DFT (LDA) predicts that ordered AlIn<sub>0.5</sub>Ga<sub>0.5</sub>Se<sub>3</sub> [R3] has a formation energy from the elements of -0.6 eV atom⁻¹.
DFT (LDA) gives ordered K<sub>0.5</sub>Li<sub>0.5</sub>Ta<sub>0.5</sub>Nb<sub>0.5</sub>O<sub>3</sub> [R3] (remark: doubtful: it includes the strain energy of another functional's geometry) a formation energy from the elements of -2.9 eV atom⁻¹.
DFT-PBEsol predicts that TaNbCN [Pmm2] (remark: doubtful: it includes the strain energy of another functional's geometry) has a formation energy from the elements of -1.0 eV atom⁻¹.
optB88-vdW predicts that ordered CrP<sub>0.5</sub>As<sub>0.5</sub> [P-6m2] (remark: doubtful: it includes the strain energy of another functional's geometry) has a formation energy from the elements of -0.2 eV atom⁻¹.
MACE-MPA-0 (machine-learned potential) gives yttrium cobalt boride (YCo<sub>3</sub>B<sub>2</sub>) [P6/mmm] a formation energy from the elements of -0.5 eV atom⁻¹.
PBE+U gives iron bismuth oxide (Fe<sub>2</sub>Bi<sub>3</sub>O<sub>7</sub>) [Cc] a formation energy from the elements of -1.6 eV atom⁻¹.
DFT (LDA) predicts that Ta4FeTe4Se4 [F-43m] (remark: not the ground state; doubtful: it includes the strain energy of another functional's geometry) has a formation energy from the elements of -0.4 eV atom⁻¹.
DFT-PBE gives ScInN2 [Pmmn] a formation energy from the elements of -0.8 eV atom⁻¹.
DFT (r2SCAN) predicts that GeZnO<sub>2</sub> [P3m1] has a formation energy from the elements of -1.1 eV atom⁻¹.
DFT-PBEsol gives Sb2O3 [Pccn] a formation energy from the elements of -1.4 eV atom⁻¹. Experimentally, Sb2O3 (Pccn) has a formation enthalpy of -708.6 kJ/mol (valentinite, 298.15 K).
rev-vdW-DF2 predicts that bismuth telluride iodide [P2<sub>1</sub>/c] has a formation energy from the elements of -0.5 eV atom⁻¹. In experiments on BiTeI (P3m1), the formation enthalpy is -82.58 kJ/mol (298 K, EMF data of Aliev and Babanly 2008).
PET-MAD-S 1.6 (machine-learned potential) predicts that InGaAlN3 [P3m1] has a formation energy from the elements of -0.7 eV atom⁻¹.
DFT (LDA) gives PbSi<sub>7</sub>C<sub>8</sub> [Pm] (remark: doubtful: it includes the strain energy of another functional's geometry) a formation energy from the elements of 0.1 eV atom⁻¹.
DFT-PBEsol gives CuMn4O8 [R-3m] a formation energy from the elements of -1.5 eV atom⁻¹.
MACE-MPA-0 (machine-learned potential) gives Ti3CrMo2N6 [P-6] a formation energy from the elements of -0.8 eV atom⁻¹.
DFT (r2SCAN) gives zirconium nickel silicide (ZrNi<sub>6</sub>Si<sub>6</sub>) [P6/mmm] a formation energy from the elements of -0.6 eV atom⁻¹.